First-principles data

ZrGeSi2O8 (C2), -3% biaxial strain in the (100) plane by GLLB-SC → average electron effective mass 0.74 m_0
h-TiAl$_{2}$, uniaxially strained by -2.4% along [100] by PBE → atomic volume 15.8 Å^3/atom; vs measured: unstrained TiAl2 (Cmmm): volume 16.09 Å³/atom (diffraction)
GaBP2 (P3m1) by PET-MAD-S 1.6 (machine-learned potential) → elastic stiffness coefficient c$_{44}$ 70.03 GPa, polycrystalline Poisson's ratio ν (Hill average) 0.210, Vickers hardness (empirical model) 12.21 GPa, aggregate compressional wave velocity V$_{P}$ 7.649 km s⁻¹, transverse sound velocity v$_{t}$ of the polycrystalline aggregate 4.636 km s⁻¹, Debye temperature (elastic) 608.8 K
orthorhombic InGaAs$_{2}$ (Amm2) by r2SCAN+rVV10 → computed direct band gap 0.393 eV; vs measured: Ga0.5In0.5As (alloy, F-43m): band gap 0.72 eV (polycrystal, 300 K, direct, n = 5e16 to 2.5e18 cm-3, photoconductivity)
ScGe2SbS5, sheet, -1% uniaxial strain along a shortest lattice vector by PBE (remark: doubtful) → electron affinity 5.51 eV
monoclinic Ba$_{2}$LaAg$_{5}$Te$_{6}$ (C2/m) by MS2 → average electron effective mass 0.53 m_0
Al2PSb (R3m) by r2SCAN → lowest optical-branch frequency at the BZ center (negative for an imaginary mode) 79.03 cm⁻¹
rhombohedral Sc$_{3}$InAlN$_{5}$ (R3m) by MACE-MPA-0 (machine-learned potential) → lowest optical-branch frequency at the BZ center (negative for an imaginary mode) 92.13 cm⁻¹
trigonal W$_{3}$MoS$_{3}$Se$_{5}$ (P3m1), (0001) biaxial strain, ε$_{∥}$ = -3.6%, ε$_{⊥}$ = 0 by PBE+D3(BJ) → average electron effective mass 0.46 m_0
monoclinic WMo$_{5}$N$_{6}$ (C2/m), uniaxially strained by -2% along [010] by PBEsol → unit-cell parameter a 14.80 Å, b-axis length 2.770 Å, length of lattice vector c 5.681 Å, ρ 10.65 g cm⁻³, mean nearest-neighbour distance 2.148 Å, smallest first-neighbour distance of tungsten 2.144 Å
W2MoSi6 (Immm) by PET-OMat-S (machine-learned potential) → ΔE$_{f}$ -0.38 eV/atom
monoclinic Hf$_{5}$As$_{5}$O$_{2}$ (C2/m) by MACE-MPA-0 (machine-learned potential) → B$_{0}$ 123 GPa
hexagonal Bi$_{2}$ScAlO$_{6}$ (P$\bar{6}$m2) by AM05 → average electron effective mass 0.29 m_0
monoclinic Fe$_{7}$Co$_{6}$Ni (P2/m), -0.5% (001) biaxial strain by PBE → distance from Co to its farthest first-shell neighbor 2.473 Å, ε$_{⊥}$ (normal to the (001) plane) 0.564 %
tetragonal In$_{4}$NP$_{2}$Sb (P$\bar{4}$m2) by PBE (remark: without LO-TO splitting) → highest-frequency Γ mode without LO–TO splitting 359 cm⁻¹
rock-salt TbAs, -2.25% (001) biaxial strain by PBEsol → magnetic moment 2.99 μB per atom